Relaxed structures from a DFT study of interstitial Ta in HfO2 (P21/c)

They can include metastable forms and reference structures, such as a clean host or a free molecule. Learned potentials proposed many of the starting structures, and made any amorphous part.

A periodic cell (Hf24O48Ta, charge +2, atomic moments summing to 0.8 μB), relaxed in r2SCAN:
73
Lattice="5.9776 -5.1817 -5.2301 5.9776 5.1817 -5.2301 3.3847 0 10.4407" pbc="T T T"
O 8.436 0.857 -7.069
Hf 10.111 -0.24 -6.772
Hf 7.272 -2.835 -6.32
Hf 7.282 2.36 -6.326
O 8.998 -1.757 -6.043
O 10.818 1.151 -5.354
O 6.195 -1.282 -5.064
O 11.304 -1.332 -5.121
O 6.214 3.891 -5.12
O 8.036 1.681 -4.464
O 8.045 -3.498 -4.447
Hf 9.708 -2.366 -4.127
Hf 9.722 2.76 -4.136
Hf 12.004 0.148 -3.716
Hf 6.845 0.233 -3.736
O 8.592 -0.862 -3.434
O 5.291 -3.755 -2.754
O 10.454 1.31 -2.767
O 5.313 1.373 -2.742
O 10.955 -1.374 -2.529
O 5.73 3.908 -2.528
O 6.025 -1.114 -2.171
O 7.724 1.047 -1.888
O 7.55 -4.409 -1.823
O 2.482 0.849 -1.808
O 12.727 0.824 -1.833
Hf 9.455 -0.21 -1.614
Hf 14.436 -0.265 -1.548
Hf 4.138 -0.238 -1.53
Hf 6.386 -2.98 -1.087
Hf 6.384 2.5 -1.127
O 8.202 -1.87 -0.879
O 3.048 -1.757 -0.8
O 8.107 3.486 -0.754
Ta 7.017 -0.204 -0.384
O 5.008 1.095 -0.114
O 10.014 1.244 -0.147
O 10.457 -1.294 0.11
O 5.383 -1.421 0.218
O 7.226 1.589 0.731
O 7.2 -3.55 0.776
O 12.279 1.687 0.758
Hf 8.9 -2.454 1.09
Hf 8.911 2.771 1.074
Hf 0.886 0.185 1.5
Hf 11.08 0.187 1.496
O 7.637 -0.861 1.627
O 2.59 -0.906 1.813
O 12.789 -0.884 1.782
Hf 5.792 0.191 1.809
O 7.719 4.229 1.817
O 9.553 -3.888 2.489
O 9.506 1.296 2.478
O 4.294 1.388 2.583
O 9.961 -1.357 2.714
O 10.055 3.816 2.714
O 4.828 -1.367 2.802
O 6.721 0.861 3.49
Hf 8.466 -0.202 3.692
Hf 3.289 -0.237 3.761
Hf 5.569 -2.851 4.109
Hf 5.539 2.394 4.197
O 7.297 -1.761 4.322
O 7.275 3.436 4.423
O 9.105 -3.959 5.08
O 9.101 1.223 5.082
O 3.986 1.215 5.158
O 4.494 -1.293 5.359
O 6.295 1.707 6.057
Hf 7.976 -2.45 6.202
Hf 8.004 2.804 6.3
Hf 5.141 0.177 6.741
O 6.96 -0.892 7.021
